Simulation summary

formula & space group & theory & cell volume per atom [Å³ per atom] & measured \\
\hline
In & Pm-3m, No. 221 & PET-OMAD-S (machine-learned potential) & 27.4 & In (I4/mmm): volume = 25.49 Å³/atom (diffraction) \\
beta-brass (CuZn) & Pm-3m & CHGNet 0.3.0 (machine-learned potential) & 13.0 & volume = 12.77 Å³/atom (diffraction) \\
Ga3AsP2O12 & C2, No. 5 & DFT (r2SCAN) & 13.1 & - \\
In4Te2SeS & P3m1, No. 156 & DFT (LDA) & 30.6 & - \\